| compound | space group | case | experiment | functional | remark | volume per atom [Å^3/atom] |
|---|---|---|---|---|---|---|
| NbRu5CoAl5 | I-4m2, #119 | at 9 GPa | - | DFT (PBEsol) | - | 12.8 |
| NiIn5 | I4/mcm | +1.5% biaxial strain in the (001) plane | - | DFT (PBEsol) | - | 21.8 |
| carbon dioxide | P4_2/mnm, #136 | started as P41212 | CO2 (Pa-3): volume = 14.82 Å³/atom (150 K, diffraction) | DFT-LDA | - | 12.2 |
| K2RuF6 | P-3m1, #164 | - | - | DFT-LDA | - | 13.1 |
| Ge2TiSiO8 | Pmmm, #47 | - | - | DFT-LDA | - | 9.2 |
| Co2Pd8Ga | C2/m, #12 | - | - | DFT (PBEsol) | - | 13.9 |
| SmPt2Zn2 | P4/mmm, #123 | +0.8% biaxial strain in the (110) plane | - | r2SCAN meta-GGA | - | 19.2 |
| orthorhombic tridymite (SiO2) | C2221 | - | volume = 15.08 Å³/atom (diffraction) | HSE06 hybrid DFT | - | 15.6 |
| HfTaW6S12Se4 | Imm2, #44 | at 2 GPa | - | rVV10 | - | 19.1 |
| neon | Fm-3m, #225 | - | - | HSE06+D3 | doubtful: two programs disagree under rVV10 | 18.0 |
| W2Ru2Cu3Ni | Cm, #8 | - | - | DFT (PBEsol) | - | 12.8 |
| Cu2B2S3Se | Pc, #7 | +1.5% uniaxial strain along [100] | - | r2SCAN meta-GGA | - | 14.8 |
| Ag9Li | Pmmm, #47 | - | - | optPBE-vdW | - | 17.8 |
| Li2GeO3 | Cmc21 | - | volume = 10.66 Å³/atom (diffraction) | MACE-MPA-0 (machine-learned potential) | - | 11.1 |
| Ca2Lu3ScO8 | Cm, #8 | - | - | HSE06 hybrid DFT | - | 13.0 |
| K5AuP2 | R-3m, #166 | - | K5AuP2 (P63/mmc): volume = 32.18 Å³/atom (diffraction) | DFT (PBEsol) | - | 29.4 |